{"formula": "tetragonal FrCs2TaO4", "sg": "I-42m", "xc": "MS1", "ΔH_f [eV/atom]": -2.27}
{"formula": "monoclinic Sn3S4Se2", "sg": "C2/m", "case": "-4.5% [010] uniaxial strain", "xc": "HSE12", "theoretical direct gap E_g,dir [eV]": 2.011}
{"formula": "monoclinic La2YCu3O6", "sg": "C2/m", "xc": "LDA", "remark": "doubtful", "hole effective mass m_h* harmonically averaged over directions [m₀]": 1.674}
{"formula": "tetragonal TaNi", "sg": "P4/nmm", "xc": "EAM (force field)", "volume [Å^3/atom]": 14.2}
{"formula": "PtRuNi2Si2", "sg": "P4mm", "xc": "r²SCAN", "volume [Å^3/atom]": 12.3}
{"formula": "monoclinic Pb2Sn3HgSe6", "sg": "Cm", "xc": "r²SCAN", "lowest q = 0 optical phonon frequency ν_opt (minus sign if imaginary) [cm^-1]": 31.42}
{"formula": "tetragonal HfCo2B2", "sg": "I4/mmm", "xc": "PBEsol", "lowest q = 0 optical phonon frequency ν_opt (minus sign if imaginary) [cm^-1]": 174.8, "phonon resistivity ρ_ph perpendicular to c at T = 300 K [micro-ohm cm]": 10.56, "c-axis electron-phonon resistivity at 300 K [micro-ohm cm]": 4.553, "e-ph coupling constant": 0.221, "electronic mean free path ℓ at 300 K [nm]": 13.06}
{"formula": "TiAs", "sg": "P63/mmc", "case": "at 2.5 GPa", "xc": "PBEsol", "volume [Å^3/atom]": 16.5}
{"formula": "Be2Zn5S5Te2", "sg": "R3m", "xc": "PET-OMat-S (machine-learned potential)", "ΔH_f [eV/atom]": -0.65}
{"formula": "BaZnAl3", "sg": "I4mm", "xc": "r²SCAN", "remark": "without LO-TO splitting", "highest-frequency Γ mode without LO–TO splitting [cm^-1]": 299}
{"formula": "InAl3Sb4", "sg": "Pmm2", "case": "+0.8% uniaxial strain along [100]", "xc": "HSE06", "theoretical direct gap E_g,dir [eV]": 1.589}
{"formula": "rhombohedral In3ScO6", "sg": "R-3", "case": "with the lattice vectors of Y3ScO6", "xc": "PBEsol", "lowest q = 0 optical phonon frequency ν_opt (minus sign if imaginary) [cm^-1]": 87.32, "average ε_∞": 5.160, "long-wavelength index of refraction (isotropic average)": 2.272, "optical birefringence (extraordinary minus ordinary)": -0.059}
{"formula": "monoclinic Al4S4TeSe", "sg": "Cm", "xc": "PET-MAD-S 1.6+D3(BJ) (machine-learned potential)", "G_H [GPa]": 20.39, "VRH Young's modulus [GPa]": 50.66, "highest Gamma-point phonon wavenumber of the calculated cell [cm^-1]": 495.2, "mixing enthalpy with respect to C2/m Al2S2Se and C2/m Al2S2Te [meV per atom]": 4.231, "VRH Poisson's ratio": 0.242}
{"formula": "tetragonal WRu3", "sg": "I4/mmm", "xc": "optB86b-vdW", "N(E) within ~0.2 eV of E_F [states/eV per atom]": 0.863, "mean Fermi velocity ⟨v_F⟩ [10⁵ m/s]": 4.888}
{"formula": "monoclinic CuSn", "sg": "P21/m", "xc": "r²SCAN", "lowest q = 0 optical phonon frequency ν_opt (minus sign if imaginary) [cm^-1]": 82.90}
{"formula": "orthorhombic V5Si", "sg": "Cmmm", "xc": "PBEsol", "Θ_D (elastic) [K]": 460.1}
{"formula": "NiAs-type AlAs", "sg": "P63/mmc", "case": "+2% [0001] uniaxial strain", "xc": "SCAN", "remark": "doubtful", "elastic strain energy [meV per atom]": 3.465}
{"formula": "CdZnSSe", "sg": "Cm", "xc": "PBEsol", "theoretical direct gap E_g,dir [eV]": 0.917, "experiment": "Cd0.5Zn0.5S0.5Se0.5 (wurtzite, P63mc): band gap = 2.43 eV (film, 300 K, optical transmission)"}
{"formula": "orthorhombic TiGeO4", "sg": "Cmmm", "xc": "WC", "theoretical energy band gap [eV]": 1.22}
{"formula": "tetragonal LaAg2", "sg": "I4/mmm", "xc": "PBEsol", "volume [Å^3/atom]": 23.0}
{"formula": "rhombohedral BaSiF6", "sg": "R-3m", "xc": "r²SCAN", "lowest q = 0 optical phonon frequency ν_opt (minus sign if imaginary) [cm^-1]": -35.89}
{"formula": "monoclinic Cd2Si2AsP3", "sg": "C2", "case": "with the lattice vectors of Cd2Ge2AsP3", "xc": "DD-r2SCANH", "theoretical energy band gap [eV]": 2.12}
{"formula": "Mg2ZrIn", "sg": "C2/m", "xc": "r²SCAN", "cell parameter a [Å]": 6.154, "lattice parameter b [Å]": 6.153, "length of lattice vector c [Å]": 4.524, "crystal density [g/cm³]": 4.937, "⟨d_NN⟩ [Å]": 3.076, "average bond length from Zr to its 12 closest atoms [Å]": 3.118}
{"formula": "PdAuIn2", "sg": "P4/mmm", "case": "at 5 GPa", "xc": "r²SCAN", "N(E) within ~0.2 eV of E_F [states/eV per atom]": 0.244, "mean Fermi velocity ⟨v_F⟩ [10⁵ m/s]": 11.37}
{"formula": "GaNbO4", "sg": "C2/m", "case": "+4.5% biaxial strain in the (010) plane", "xc": "AK13", "theoretical energy band gap [eV]": 4.06}
{"formula": "Rb2SnCl6", "sg": "R-3", "xc": "PBEsol", "theoretical energy band gap [eV]": 2.44, "experiment": "Rb2SnCl6 (Fm-3m): optical gap = 4.42 eV (powder, diffuse reflectance)"}
{"formula": "hexagonal In2As", "sg": "P63/mmc", "xc": "HSE06", "theoretical energy band gap [eV]": 0.00}
{"formula": "rhombohedral MgCdZnSe3", "sg": "R3m", "case": "with the lattice vectors of MgCdZnS3", "xc": "SevenNet-l3i5+D3(BJ) (machine-learned potential)", "remark": "without LO-TO splitting", "highest-frequency Γ mode without LO–TO splitting [cm^-1]": 354}
{"formula": "Rb2TaSBr5", "sg": "I4mm", "xc": "PET-OMat-S+D3(BJ) (machine-learned potential)", "G_H [GPa]": 7.54, "VRH Young's modulus [GPa]": 19.33, "stiffness matrix element C11 [GPa]": 30.69, "stiffness matrix element C12 [GPa]": 5.48, "stiffness matrix element C13 [GPa]": 10.21, "stiffness matrix element C33 [GPa]": 20.24}
{"formula": "rhombohedral Ir2CoAl4", "sg": "R-3m", "xc": "HSE06", "theoretical energy band gap [eV]": 0.00}
{"formula": "CaBi2ZrO6", "sg": "R3", "case": "at 6 GPa", "xc": "HSE06", "theoretical direct gap E_g,dir [eV]": 4.338}
{"formula": "orthorhombic Ni5Sn", "sg": "Cmmm", "xc": "PET-OMat-S (machine-learned potential)", "highest Gamma-point phonon wavenumber of the calculated cell [cm^-1]": 277.0}